DFT results

With rVV10, we obtain for a two-dimensional (2D) nanosheet of Ga1 In3 Se4 (Cm, monoclinic) (1L) a theoretical E_gap of 1.27 eV.
With PBEsol, we obtain for Ca1 Cl1 Cs1 F1 H1 (Pmmm, orthorhombic) a theoretical E_gap of 3.22 eV.
Calculations on Ir3 Ni1 (I4/mmm, tetragonal) with HSE06 yield a theoretical E_gap of 0.00 eV.
Calculations on Ca1 Co1 Ni1 Si2 (100) (I-4m2, tetragonal) (3.9 Å thick film) with r2SCAN+rVV10 yield a theoretical E_gap of 0.00 eV.
With HISS, we obtain for Cd3 S2 Te1 (10-10) (P6_3mc, hexagonal) (3.7 Å thick film) a theoretical E_gap of 2.54 eV.
With HSE06, we obtain for Ge1 Te4 Zn2 (101) (I-42m, tetragonal) (5.3 Å thick film) a theoretical E_gap of 2.10 eV.
Calculations on Al1 Y2 Zn1 (110) (Fm-3m, cubic) (5.0 Å thick film) with vdW-DF-C09 yield a theoretical E_gap of 0.00 eV.
Calculations on Br3 Cs1 In1 (110) (Fm-3m, cubic) (16.1 Å thick film) with LDA yield a theoretical E_gap of 1.23 eV.
With r2SCAN, we obtain for Cd5 S4 Se1 (I-4, tetragonal) a theoretical E_gap of 1.42 eV.
Calculations on a film, in (11-20) orientation, of Ag1 Ba1 Si1 (around 11 Å in thickness, indices relative to the ordered structure's axes, outermost Ag exchanged for Au) with HSE06 yield a theoretical E_gap of 0.00 eV.
Calculations on the (100) surface of MgPd8 (I4/mmm) (8.2 Å film) with HSE06 yield a theoretical E_gap of 0.00 eV.
With HISS, we obtain for wolframite-type MgMoO4 (001) (P2/c, monoclinic) (4.9 Å thick film) a theoretical E_gap of 6.18 eV. In the lab, MgMoO4 (C2/m) shows an optical gap of 4.97 eV (the energy at which the edge's Urbach tails converge, from 100 to 500 K, by optical absorption, on a single crystal).